Calculated properties

Calculations on trigonal Al2Si (P3) with r2SCAN yield a magnetic moment of 0.00 μB/atom.
Calculations on WAl2As4 (P1) with r2SCAN+rVV10 yield a magnetic moment of 0.00 μB/atom.
With r2SCAN, we obtain for FeCoAl2 (P2/m) a bulk modulus of 148 GPa.
With r2SCAN+rVV10, we obtain for monoclinic Mn3ZrS5 (C2/m) a largest atomic moment of 4.28 μB, a magnetisation of 0.00 T and a lead of parallel spins over the best other order of -91 meV per magnetic atom.
Calculations on monoclinic Li3In2Se4F (Cm) with r2SCAN yield a density of 4.26 g/cm³, an energy above competing phases of 36 meV/atom and a cohesive energy of 3.49 eV/atom.
With r2SCAN, we obtain for TiTa2AgZnSn2Ge (P4mm) a density of 10.13 g/cm³, an energy above competing phases of 240 meV/atom, a cohesive energy of 4.44 eV/atom and a states at Fermi level of 0.44 per eV per atom.
With r2SCAN, we obtain for the (001) face of tetragonal Fe2Co4AlGe (P4/mmm) a work function of 4.25 eV.
Calculations on tetragonal La10CoPdBi10 (P-4) with r2SCAN yield a density of 7.98 g/cm³, an energy above competing phases of 69 meV/atom, a cohesive energy of 4.38 eV/atom and a states at Fermi level of 0.20 per eV per atom.
In experiments on Sr2CrOsO6 (R-3), the saturation moment per atom is 0.022 μB (polycrystal, 4.5 K, vibrating-sample magnetometry up to 35 T). Calculations on Sr2CrOsO6 (P4/mcc) with r2SCAN+U yield a magnetic moment of 0.00 μB/atom.
With r2SCAN, we obtain for Hf2Se3 (Fddd) a formation energy of -1.43 eV/atom.
With r2SCAN, we obtain for orthorhombic Ba2MoN2 (Pnma) a volume of 22.4 Å³/atom.
Calculations on trigonal Mn5TeCl9 (P-3m1) with a test of r2SCAN+rVV10's magnetic order (no splitting calculated) yield a mean altermagnetic splitting in HSE06 of 0.000 eV.
With r2SCAN, we obtain for D019 WCo3 (P63/mmc) a bulk modulus of 254 GPa.
With r2SCAN, we obtain for tetragonal ScMn4Ga8 (I4/mmm) a shear modulus of 54 GPa and a Young's modulus of 135 GPa.
Calculations on monoclinic SrCdAlF7 (P21/c) with r2SCAN yield a density of 4.79 g/cm³, an energy above competing phases of 29 meV/atom and a cohesive energy of 4.82 eV/atom.
In experiments on SbAs (allemontite, R-3m), the density is 6 g/cm³. With r2SCAN+rVV10, we obtain for monoclinic SbAs (P2/m) a density of 6.09 g/cm³, an energy above competing phases of 24 meV/atom, a cohesive energy of 2.91 eV/atom and a states at Fermi level of 0.12 per eV per atom.